Simulation summary

r2SCAN+D3(BJ) gives monoclinic MnO4 (space group P2/m, no. 10) (ferromagnetic) (remark: doubtful: it includes the strain energy of another functional's geometry) an E_form of -0.86 eV/atom.

hybrid DFT (HSE06) gives orthorhombic Sr2TaNO3 (space group Immm, no. 71) ((001) plane strained biaxially by +3%) a maximum first-shell bond length around nitrogen of 2.087 Å and an out-of-plane strain normal to (001) of -1.745 %.

vdW-DF2 gives orthorhombic Ti2NbVSi4 (space group Pmmm, no. 47) a volume per atom of 15.6 Å^3/atom.

DFT (r2SCAN) predicts that CsCu2P (space group I41/amd) has an effective mass of electrons of 0.41 m_0.

DFT (PBEsol) predicts that orthorhombic RuPt2NiAl4 (space group Cmmm, no. 65) ((010) plane strained biaxially by -1%) has a DOS near E_F (about ±0.2 eV) of 0.300 states/eV per atom, an energy difference ΔE with respect to the unstrained lattice of 1.565 meV/atom and an average in-plane normal stress (+ tensile, − compressive) of -2.069 GPa.

PET-OMat-S+D3(BJ) (machine-learned potential) gives trigonal Mo3S4Te2 (space group P3m1, no. 156) ((0001) plane strained biaxially by -1%) a volume per atom of 19.6 Å^3/atom.

PET-OMat-S (machine-learned potential) predicts that Sc8Ru2ZnCd (space group I4/mmm) has a volume per atom of 21.0 Å^3/atom.

mBEEF predicts that HfTa2Fe3 (space group P4/mmm) has a volume per atom of 14.4 Å^3/atom.

PET-OMAD-S (machine-learned potential) predicts that cubic RuPtP (space group F-43m, no. 216) ((110) plane strained biaxially by -0.5%) has an energy difference ΔE with respect to the unstrained lattice of 0.706 meV/atom and an average in-plane normal stress (+ tensile, − compressive) of -1.626 GPa.

hybrid DFT (HSE06) predicts that Sc6WO12 (space group R-3) (-2.4% biaxial strain in the (0001) plane) has a calculated lowest direct band-gap energy E_dir of 4.914 eV and an average in-plane normal stress (+ tensile, − compressive) of -8.731 GPa.

r2SCAN+rVV10 gives trigonal Sc6SeTe8 (space group P3m1, no. 156) a calculated lowest direct band-gap energy E_dir of 1.243 eV.

DFT (r2SCAN) gives monoclinic MoWCoAl6 (space group P2, no. 3) a crystallographic density D_x of 6.394 g/cc, a mean NN distance of 2.553 Å, a unit cell dimension a of 4.758 Å, a b of 6.616 Å, a lattice constant c of 4.764 Å and a cell angle beta (conventional cell) of 119.9 °.

HSE06+D3(BJ) gives monoclinic ordered Hf0.8Zr0.2S2 (space group C2/m, no. 12) (sheared by +4.5% between the [010] and [001] axes) a calculated energy band gap of 1.71 eV.

hybrid DFT (HSE06) predicts that cubic KRbNaHoF6 (space group F-43m, no. 216) has a calculated energy band gap of 7.32 eV.

DFT (r2SCAN) predicts that tetragonal ordered Cs0.5K0.5TlPb (space group P4mm, no. 99) (remark: doubtful: the k-mesh, or the interpolation on it, may be too coarse) has a DOS near E_F (about ±0.2 eV) of 0.316 states/eV per atom.

r2SCAN+D3(BJ) gives monoclinic C4OS5 (space group Pc, no. 7) (at 8 GPa) an effective mass of electrons of 1.49 m_0.

DFT (r2SCAN) predicts that trigonal InBP2 (space group P3m1, no. 156) has a volume per atom of 18.1 Å^3/atom.

TASK predicts that hexagonal Bi2Si3Se9 (space group P63/m, no. 176) has a m_h* (harmonic average over directions) of 2.455 m_0.

hybrid DFT (HSE06) gives tetragonal LaAu2Li2 (space group I4/mmm, no. 139) (remark: without LO-TO splitting) an ω_max(Γ) of 365 1/cm.

HSE06+D3(BJ) gives Hf2ZrSn2S10 (space group P-3m1) (on the lattice of Hf2ZrSn2Se10) a calculated energy band gap of 1.96 eV.

HSE06+D3 predicts that orthorhombic Ge2H6O2S (space group Cmcm, no. 63) (uniaxial strain ∥ [010]: -1.5%) has a volume per atom of 14.3 Å^3/atom.

RPA@r2SCAN gives monoclinic Hf2ReS5Te (space group Cm, no. 8) an E_form of -1.15 eV/atom.

DFT (PBEsol) predicts that monoclinic AuAgC4N4 (space group P2/c, no. 13) (remark: doubtful) has an E_form of 0.59 eV/atom.

PET-MAD-S 1.6 (machine-learned potential) predicts that tetragonal NbW2Al5 (space group P4/mmm, no. 123) has a volume per atom of 15.5 Å^3/atom.

PBEsol+DMFT predicts that tetragonal GdCoIn5 (space group P4/mmm, no. 123) (remark: 4f levels left out) has a calculated energy band gap of 0.00 eV.

B3LYP gives cubic antiperovskite Ca3GeO (space group Pm-3m, no. 221) (at 3 GPa) a calculated energy band gap of 0.96 eV. Measurements on Ca3GeO (Imma) find an optical gap of 0.8 eV (from a Tauc plot for a direct gap, at room temperature, by diffuse reflectance, on a pressed powder).

DFT (r2SCAN) predicts that orthorhombic Nb2WHfO8 (space group Cmmm, no. 65) has a DOS near E_F (about ±0.4 eV) of 0.404 states/eV per atom, a Hill shear modulus of 103.0 GPa, a Young's modulus (Voigt–Reuss–Hill average) of 272.5 GPa, a Poisson's ratio from the Hill-averaged bulk and shear moduli of 0.322, a longitudinal wave speed c_L in a polycrystal of 7.062 km s⁻¹ and a transverse acoustic velocity v_T in polycrystalline form of 3.618 km s⁻¹.

DFT (PBEsol) gives tetragonal ordered Cs0.5K0.5GaPb (space group P4mm, no. 99) a volume per atom of 33.9 Å^3/atom.

TM predicts that Ti2NiAl3 (space group R-3m) (on the lattice of Hf2NiAl3) has a magnetic moment of 0.00 μB/atom.

r2SCAN+rVV10 predicts that tetragonal Co2CrS4 (space group I-42m, no. 121) (remark: doubtful) has a DOS near E_F (about ±0.2 eV) of 0.568 states/eV per atom, a spin polarization around the Fermi energy of -23.32 % and a largest on-site spin moment of 1.841 Bohr magnetons.

DFT (r2SCAN) gives tetragonal CuCdHgGaSe4 (space group I-4, no. 82) a calculated lowest direct band-gap energy E_dir of 0.203 eV.

DFT (PBEsol) predicts that YSc2ZnN (space group P4/mmm) has a second-order elastic constant C33 of 222.1 GPa, a second-order elastic constant C44 of 68.87 GPa, a Poisson's ratio from the Hill-averaged bulk and shear moduli of 0.224, a longitudinal wave speed c_L in a polycrystal of 6.406 km s⁻¹, a transverse acoustic velocity v_T in polycrystalline form of 3.821 km s⁻¹ and an elastic Debye temperature θ_D of 480.6 K.